PdPt7Si4 (space group No. 121)
functional: MACE-MPA-0 (machine-learned potential)
formation energy per atom: -0.72 eV per atom

Mg2CdZnS4 (space group No. 160)
functional: DFT (PBEsol)
formation energy per atom: -1.01 eV per atom

LaAu4Sn (space group No. 191)
functional: DFT-LDA
remark: doubtful: it includes the strain energy of another functional's geometry
formation energy per atom: -0.45 eV per atom

Na2LiInBrCl5 (space group No. 1)
functional: DFT (PBEsol)
formation energy per atom: -1.56 eV per atom

Be2ZnCdS4 (space group Pc)
functional: r2SCAN meta-GGA
formation energy per atom: -1.05 eV per atom

CGe2Si5 (space group No. 25)
functional: HSE06 hybrid DFT
formation energy per atom: 0.25 eV per atom

KCaSb (space group No. 194)
functional: DFT-LDA
formation energy per atom: -0.89 eV per atom

PbAl2HfSe6 (space group R-3)
functional: LAK
formation energy per atom: -0.96 eV per atom

PtAg3 (space group No. 221)
functional: rMS-RPBEl
formation energy per atom: 0.03 eV per atom

CdAl2Te4 (space group No. 97)
functional: rev-vdW-DF2
formation energy per atom: -0.36 eV per atom

CrVCoSi (space group No. 216)
functional: RPA@PBEsol
remark: doubtful: it includes the strain energy of another functional's geometry
formation energy per atom: -0.31 eV per atom

HfZrSe3Te (space group No. 156)
functional: HSE06 hybrid DFT
remark: doubtful: it includes the strain energy of another functional's geometry
formation energy per atom: -1.40 eV per atom

CaAuZn2Sn (space group I4mm)
functional: vdW-DF3-opt1
remark: doubtful: it includes the strain energy of another functional's geometry
formation energy per atom: -0.43 eV per atom

Rh3Sn (space group No. 194)
functional: SCAN+rVV10
remark: doubtful: it includes the strain energy of another functional's geometry
formation energy per atom: -0.25 eV per atom

TiSeHI (space group No. 160)
functional: DFT-LDA
formation energy per atom: -0.97 eV per atom

RbNaO (space group F-43m)
functional: DFT-LDA
formation energy per atom: -1.14 eV per atom

GaBP2 (space group No. 26)
functional: r2SCAN meta-GGA
formation energy per atom: -0.32 eV per atom

Ca2Ni3P4 (space group No. 115)
functional: r2SCAN meta-GGA
formation energy per atom: -0.91 eV per atom

LaIrGe (space group No. 194)
functional: MS1
remark: doubtful: it includes the strain energy of another functional's geometry
formation energy per atom: -0.83 eV per atom

CaPN (space group P21/m)
functional: r2SCAN meta-GGA
formation energy per atom: -1.03 eV per atom

CsSiSe3 (space group No. 2)
functional: HSE06 hybrid DFT
formation energy per atom: -0.83 eV per atom

SiGeSb (space group P-3m1)
functional: r²SCAN+SOC
formation energy per atom: 0.26 eV per atom

Hg2As3P (space group No. 7)
functional: PET-OMat-S (machine-learned potential)
formation energy per atom: 0.10 eV per atom

Sr2CaBN3 (space group No. 123)
functional: r2SCAN meta-GGA
formation energy per atom: -1.18 eV per atom

Zr2Sn (space group No. 140)
functional: r2SCAN meta-GGA
formation energy per atom: -0.51 eV per atom

In5As4Sb (space group No. 160)
functional: r2SCAN meta-GGA
formation energy per atom: -0.34 eV per atom

InBNP (space group No. 156)
functional: LAK
formation energy per atom: -0.26 eV per atom

Heusler TiPd2Sn (space group Fm-3m)
functional: r²SCAN-L
formation energy per atom: -0.54 eV per atom

Hg3Se2Te (space group No. 21)
functional: DFT (PBEsol)
formation energy per atom: -0.18 eV per atom

CaS2 (space group No. 71)
functional: PBEsol+D3(BJ)
remark: doubtful: it includes the strain energy of another functional's geometry
formation energy per atom: -1.48 eV per atom

MgTi2O5 (space group No. 59)
functional: BEEF-vdW
formation energy per atom: -2.93 eV per atom
observed: MgTi2O5 (Cmcm): formation enthalpy = -2509 kJ/mol (298 K, NIST-JANAF thermochemical tables)

Al3Zn5P4 (space group No. 8)
functional: HSE06 hybrid DFT
formation energy per atom: 0.15 eV per atom